Simulation summary

1. Al5Co2Ta (#139): DFT-HSE06 (remark: without LO-TO splitting) top zone-centre optical mode 401 cm^-1
2. C8H12N4 (#2): r²SCAN+D3(BJ) (remark: without LO-TO splitting) top zone-centre optical mode 3154 cm^-1
3. AlNiLa (#12): DFT-HSE06 (remark: without LO-TO splitting) top zone-centre optical mode 309 cm^-1
4. Pb4Ti7 (#166): MACE-MPA-0 (machine-learned potential) (remark: without LO-TO splitting) top zone-centre optical mode 207 cm^-1
5. PbFe2Ba3O9 (#164): PET-OMat-S (machine-learned potential) (remark: without LO-TO splitting) top zone-centre optical mode 582 cm^-1
6. Ni3Pd2Co2 (#160): SevenNet-l3i5 (machine-learned potential) (remark: without LO-TO splitting) top zone-centre optical mode 343 cm^-1
7. Li2CoMn (#123): DFT-HSE06 (remark: doubtful; without LO-TO splitting) top zone-centre optical mode 433 cm^-1
8. nickeline (NiAs): DFT-PBEsol (remark: without LO-TO splitting) top zone-centre optical mode 298 cm^-1
9. Sb2S2Se (#166): rev-vdW-DF2 (remark: without LO-TO splitting) top zone-centre optical mode 269 cm^-1
10. PdS (#194), +2% biaxial strain parallel to (0001): DFT (LDA) (remark: without LO-TO splitting) top zone-centre optical mode 233 cm^-1 [measured: unstrained PdS (tetragonal PdS, P42/m): highest zone-centre phonon = 400.1 cm⁻¹ (ceramic, 10 K, Raman scattering)]
11. BaNiO2 (P3121): rigid-ion Morse (force field) (remark: without LO-TO splitting) top zone-centre optical mode 700 cm^-1
12. Ru2FeNiAl4 (P4mm): DFT-PBEsol (remark: without LO-TO splitting) top zone-centre optical mode 371 cm^-1
13. Ba2TlPCl2 (P-6m2), -2.25% uniaxial strain along [1-100]: MACE-MPA-0 (machine-learned potential) (remark: without LO-TO splitting) top zone-centre optical mode 238 cm^-1
14. In6AuAgTi8 (#139): MACE-MPA-0 (machine-learned potential) (remark: without LO-TO splitting) top zone-centre optical mode 209 cm^-1
15. Mg4PbS3Se2 (#107): PET-OMAD-S (machine-learned potential) (remark: without LO-TO splitting) top zone-centre optical mode 342 cm^-1
16. PtEu2 (#225): SevenNet-l3i5 (machine-learned potential) (remark: without LO-TO splitting) top zone-centre optical mode 100 cm^-1